{"formula": "PbTiO3", "sg": "Pm-3m, cubic", "case": "same cell size and shape as PbCrO3", "xc": "DFT-r2SCAN", "avg. NN distance rNN [angstrom]": 2.087, "average distance from the Ti site to its 6 nearest neighbors [angstrom]": 1.928}
{"formula": "TaMo5", "sg": "P2/m, monoclinic", "case": "uniaxially strained by +3% along [010], zero transverse strain", "xc": "DFT (LDA)", "avg. NN distance rNN [angstrom]": 2.681, "shortest center-to-vertex distance in the Mo coordination polyhedron [angstrom]": 2.651, "longest Mo–neighbour distance in the first coordination sphere [angstrom]": 3.189}
{"formula": "Hf3ZrO8", "sg": "Pmm2, orthorhombic", "case": "under biaxial strain of +1.6% in the (001) plane, other dimensions fixed", "xc": "DFT-PBE", "avg. NN distance rNN [angstrom]": 2.080, "shortest center-to-vertex distance in the Zr coordination polyhedron [angstrom]": 2.090, "longest Zr–neighbour distance in the first coordination sphere [angstrom]": 2.090}
{"formula": "SnSi2Ge3", "sg": "I-4m2, tetragonal", "case": "under biaxial strain of +3% in the (001) plane, other dimensions fixed", "xc": "DFT-PBE", "avg. NN distance rNN [angstrom]": 2.533, "shortest center-to-vertex distance in the Sn coordination polyhedron [angstrom]": 2.670, "longest Sn–neighbour distance in the first coordination sphere [angstrom]": 2.670}
{"formula": "MgW", "sg": "Cmmm, orthorhombic", "case": "under biaxial strain of -3% in the (010) plane, other dimensions fixed", "xc": "DFT-PBEsol", "avg. NN distance rNN [angstrom]": 2.664, "shortest center-to-vertex distance in the Mg coordination polyhedron [angstrom]": 2.664, "longest Mg–neighbour distance in the first coordination sphere [angstrom]": 3.254}
{"formula": "ZnSe", "sg": "P63mc, hexagonal", "case": "same cell size and shape as ZnS", "xc": "DFT-PBE", "avg. NN distance rNN [angstrom]": 2.357, "average distance from the Se site to its 4 nearest neighbors [angstrom]": 2.359}
{"formula": "TaWMoRu", "sg": "F-43m, cubic", "case": "under biaxial strain of +3% in the (001) plane, other dimensions fixed", "xc": "DFT-PBEsol", "avg. NN distance rNN [angstrom]": 2.771, "shortest center-to-vertex distance in the Ta coordination polyhedron [angstrom]": 2.771, "longest Ta–neighbour distance in the first coordination sphere [angstrom]": 2.771}
{"formula": "brookite TiO2", "sg": "Pbca, orthorhombic", "case": "+5.4% [010]/[001] shear strain", "xc": "DFT-r2SCAN", "avg. NN distance rNN [angstrom]": 1.882, "shortest center-to-vertex distance in the O coordination polyhedron [angstrom]": 1.866, "longest O–neighbour distance in the first coordination sphere [angstrom]": 2.138}
{"formula": "Ge2O3H2", "sg": "R-3", "case": "+1.5% shear strain between [11-20] and [1-100]", "xc": "r2SCAN+D3(BJ)", "avg. NN distance rNN [angstrom]": 1.611, "shortest center-to-vertex distance in the Ge coordination polyhedron [angstrom]": 1.492, "longest Ge–neighbour distance in the first coordination sphere [angstrom]": 1.509}
{"formula": "TiPdSi2", "sg": "P21/m", "case": "+2.4% biaxial strain in the (100) plane, other dimensions held", "xc": "DFT-PBEsol", "avg. NN distance rNN [angstrom]": 2.448, "shortest center-to-vertex distance in the Pd coordination polyhedron [angstrom]": 2.426, "longest Pd–neighbour distance in the first coordination sphere [angstrom]": 2.759}
{"formula": "Hf3ZrN4", "sg": "Cmmm, orthorhombic", "case": "under biaxial strain of +1.5% in the (001) plane, other dimensions fixed", "xc": "DFT-PBEsol", "avg. NN distance rNN [angstrom]": 2.258, "shortest center-to-vertex distance in the N coordination polyhedron [angstrom]": 2.237, "longest N–neighbour distance in the first coordination sphere [angstrom]": 2.321}
{"formula": "In4Sb3P", "sg": "P-43m, cubic", "case": "uniaxially strained by +1.5% along [110], zero transverse strain", "xc": "DFT (LDA)", "avg. NN distance rNN [angstrom]": 2.667, "shortest center-to-vertex distance in the Sb coordination polyhedron [angstrom]": 2.784, "longest Sb–neighbour distance in the first coordination sphere [angstrom]": 2.796}
{"formula": "Pb2Sn2I7Br", "case": "freestanding sheet, under an in-plane biaxial strain of +1%", "xc": "DFT-PBE", "avg. NN distance rNN [angstrom]": 3.179, "thickness between the outermost atoms [angstrom]": 3.717, "shortest center-to-vertex distance in the I coordination polyhedron [angstrom]": 3.221, "longest I–neighbour distance in the first coordination sphere [angstrom]": 3.288}
{"formula": "chalcopyrite AgInS2", "sg": "I-42d", "case": "-3% biaxial strain in the (110) plane, other dimensions held", "xc": "DFT-r2SCAN", "avg. NN distance rNN [angstrom]": 2.455, "shortest center-to-vertex distance in the Ag coordination polyhedron [angstrom]": 2.493, "longest Ag–neighbour distance in the first coordination sphere [angstrom]": 2.508}
{"formula": "Sc2O3", "sg": "C2/m, monoclinic", "case": "same cell size and shape as In2O3", "xc": "DFT-PBEsol", "avg. NN distance rNN [angstrom]": 2.077, "avg. 1NN shell distance (Sc site) [angstrom]": 2.153}
{"formula": "Sn2GeSiO8", "sg": "Pm, monoclinic", "case": "under biaxial strain of +1.5% in the (001) plane, other dimensions fixed", "xc": "DFT-PBEsol", "avg. NN distance rNN [angstrom]": 1.916, "shortest center-to-vertex distance in the O coordination polyhedron [angstrom]": 1.770, "longest O–neighbour distance in the first coordination sphere [angstrom]": 2.297}
{"formula": "SiGe5N8", "sg": "Pm", "case": "+2.4% biaxial strain in the (001) plane, other dimensions held", "xc": "DFT-PBEsol", "avg. NN distance rNN [angstrom]": 1.841, "shortest center-to-vertex distance in the Si coordination polyhedron [angstrom]": 1.760, "longest Si–neighbour distance in the first coordination sphere [angstrom]": 1.824}
{"formula": "matlockite-type PbFI", "measured": "a = 4.23, c = 8.77 Å", "xc": "DFT-r2SCAN", "avg. NN distance rNN [angstrom]": 2.830, "a-axis length [angstrom]": 4.218, "average distance from the I site to its 13 nearest neighbors [angstrom]": 3.811}
{"formula": "Hf4CN2", "sg": "I4/mmm, tetragonal", "case": "same cell size and shape as Nb4CN2", "xc": "DFT-r2SCAN", "avg. NN distance rNN [angstrom]": 2.156, "avg. 1NN shell distance (Hf site) [angstrom]": 2.194}
{"formula": "Zn2NI", "case": "freestanding sheet", "xc": "DFT-PBE", "avg. NN distance rNN [angstrom]": 2.165, "thickness between the outermost atoms [angstrom]": 3.811, "a-axis length [angstrom]": 3.657, "average distance from the I site to its 3 nearest neighbors [angstrom]": 2.732}
{"formula": "ScNbO4", "sg": "P-4m2, tetragonal", "case": "same cell size and shape as AlNbO4", "xc": "DFT-PBEsol", "avg. NN distance rNN [angstrom]": 1.978, "average distance from the Sc site to its 4 nearest neighbors [angstrom]": 2.014}
{"formula": "Sr2H2ClBr", "sg": "P4mm, tetragonal", "case": "+2.25% [110]/[001] shear strain", "xc": "DFT-PBEsol", "avg. NN distance rNN [angstrom]": 2.662, "shortest center-to-vertex distance in the H coordination polyhedron [angstrom]": 2.449, "longest H–neighbour distance in the first coordination sphere [angstrom]": 2.489}
{"formula": "In7NP6", "sg": "Imm2, orthorhombic", "case": "+3.6% [010]/[001] shear strain", "xc": "DFT-PBEsol", "avg. NN distance rNN [angstrom]": 2.433, "shortest center-to-vertex distance in the In coordination polyhedron [angstrom]": 2.184, "longest In–neighbour distance in the first coordination sphere [angstrom]": 2.589}
{"formula": "In2GaAlO6", "sg": "P-6m2, hexagonal", "case": "under biaxial strain of -2.25% in the (0001) plane, other dimensions fixed", "xc": "DFT-PBEsol", "avg. NN distance rNN [angstrom]": 1.937, "shortest center-to-vertex distance in the Al coordination polyhedron [angstrom]": 1.856, "longest Al–neighbour distance in the first coordination sphere [angstrom]": 1.864}
{"formula": "Si2N2O", "sg": "Cmc21, orthorhombic", "case": "uniaxially strained by +2.4% along [010], zero transverse strain", "xc": "DFT-PBE", "avg. NN distance rNN [angstrom]": 1.681, "shortest center-to-vertex distance in the N coordination polyhedron [angstrom]": 1.739, "longest N–neighbour distance in the first coordination sphere [angstrom]": 1.756}
{"formula": "InS", "case": "freestanding sheet, uniaxial strain εyy = +1.5%, y in-plane and ⊥ shortest lattice vector", "xc": "DFT-PBE", "avg. NN distance rNN [angstrom]": 2.554, "thickness between the outermost atoms [angstrom]": 5.160, "shortest center-to-vertex distance in the S coordination polyhedron [angstrom]": 2.554, "longest S–neighbour distance in the first coordination sphere [angstrom]": 2.562, "resulting in-plane strain in the transverse direction [%]": -0.402}
{"formula": "Ni5Cu3In4", "sg": "P3m1, trigonal", "case": "uniaxially strained by +2% along [0001], zero transverse strain", "xc": "DFT-PBEsol", "avg. NN distance rNN [angstrom]": 2.580, "shortest center-to-vertex distance in the Ni coordination polyhedron [angstrom]": 2.554, "longest Ni–neighbour distance in the first coordination sphere [angstrom]": 3.104}
{"formula": "Lu2TaNbO8", "sg": "P2, monoclinic", "case": "uniaxially strained by -2.25% along [100], zero transverse strain", "xc": "DFT-PBE", "avg. NN distance rNN [angstrom]": 1.968, "shortest center-to-vertex distance in the Lu coordination polyhedron [angstrom]": 2.250, "longest Lu–neighbour distance in the first coordination sphere [angstrom]": 2.517}
{"formula": "TaMo", "sg": "Cmmm, orthorhombic", "case": "+1.2% [100]/[010] shear strain", "xc": "DFT-PBE", "avg. NN distance rNN [angstrom]": 2.765, "shortest center-to-vertex distance in the Ta coordination polyhedron [angstrom]": 2.765, "longest Ta–neighbour distance in the first coordination sphere [angstrom]": 2.854}
{"formula": "La2PdO4", "sg": "Fmmm, orthorhombic", "case": "same cell size and shape as La2NiO4", "xc": "DFT-PBE", "avg. NN distance rNN [angstrom]": 2.071, "average distance from the Pd site to its 4 nearest neighbors [angstrom]": 1.944}
{"formula": "ZrSnS2Se2", "case": "freestanding sheet, under an in-plane biaxial strain of +3%", "xc": "DFT-PBE", "avg. NN distance rNN [angstrom]": 2.585, "thickness between the outermost atoms [angstrom]": 3.165, "shortest center-to-vertex distance in the S coordination polyhedron [angstrom]": 2.473, "longest S–neighbour distance in the first coordination sphere [angstrom]": 3.313}
{"formula": "TaWMo2Se8", "sg": "Cm, monoclinic", "case": "uniaxially strained by +2.25% along [010], zero transverse strain", "xc": "PBE+D3(BJ)", "avg. NN distance rNN [angstrom]": 2.544, "shortest center-to-vertex distance in the Ta coordination polyhedron [angstrom]": 2.569, "longest Ta–neighbour distance in the first coordination sphere [angstrom]": 2.576}